Calculated properties

PBEsol predicts that brookite (TiO<sub>2</sub>) (+2.4% biaxial strain in the (001) plane) has a lattice constant a of 5.254 Å, a lattice constant b of 9.405 Å, a lattice constant c of 5.318 Å, a density of 4.037 g/cm³, a mean distance to the nearest neighbour of 1.904 Å and a shortest distance from O to its first shell of neighbours of 1.880 Å. In the lab, TiO2 (Pbca) shows a = 5.145, b = 9.184, c = 5.447 Å (diffraction, on the paper's own axes). In the lab, unstrained TiO2 (brookite, Pbca) shows a density of 4.14 g/cm³ (printed as specific gravity).